Computed values

Experimentally, NbSn2 (Fddd) has a band gap of 0 eV (a metal, no gap).
Task: estimate the optPBE-vdW result for NbSn₂ [I4/mcm, tetragonal].
Answer: theoretical energy band gap 0.0 eV

Q: What does PBEsol+SOC give for AmOCl (americium oxychloride) [P4/nmm, tetragonal]?
A: The highest spin magnetic moment among all atomic sites is 5.627 μ_B and the maximum absolute local orbital moment is 1.490 μ_B.

Q: What does DFT-PBEsol give for the (100) surface of ScAsTe [P4/nmm] (3.9 Å film)?
A: The DOS within ~0.2 eV of EF is 0.181 states/eV per atom.

Task: estimate the DFT-PBEsol result for a neutral Y monovacancy (VY) (4-fold site) in Y₄RuIr [C2/c, monoclinic] (pure-element reservoirs, 24-atom supercell).
Answer: defect formation enthalpy ΔHf 2.2 eV

Q: What does DFT-PBEsol give for the neutral Pd self-interstitial (Pdᵢ) in Cs₂PdAuO₄ [Amm2, orthorhombic] (supercell of 32 atoms)?
A: The DOS within ~0.4 eV of EF is 0.452 states/eV per atom.

Q: What does MACE-MPA-0 (machine-learned potential) give for LiBS₂ (lithium metathioborate) [I4̄2d, tetragonal]?
A: The elastic tensor component C44 is 54.14 GPa, the maximum zone-centre vibrational frequency of the computational cell is 654.3 cm-1, the Hill-averaged Poisson ratio is 0.289, the longitudinal acoustic velocity (polycrystalline average) is 7.593 km/s, the isotropic aggregate VS is 4.134 km/s and the Debye temperature from elastic wave velocities is 558.5 K.

Task: estimate the r2SCAN+rVV10 result for V substituting for Zn in Hg3ZnTe4 [R3m] (1 in 4).
Answer: total spin moment ms of the cell 2.926 μ_B and highest spin magnetic moment among all atomic sites 2.619 μ_B

Task: estimate the mBJ result for AsOF [P21/c].
Answer: theoretical widest band gap in the vicinity of the Fermi level 5.525 eV and theoretical occupied-unoccupied gap 5.525 eV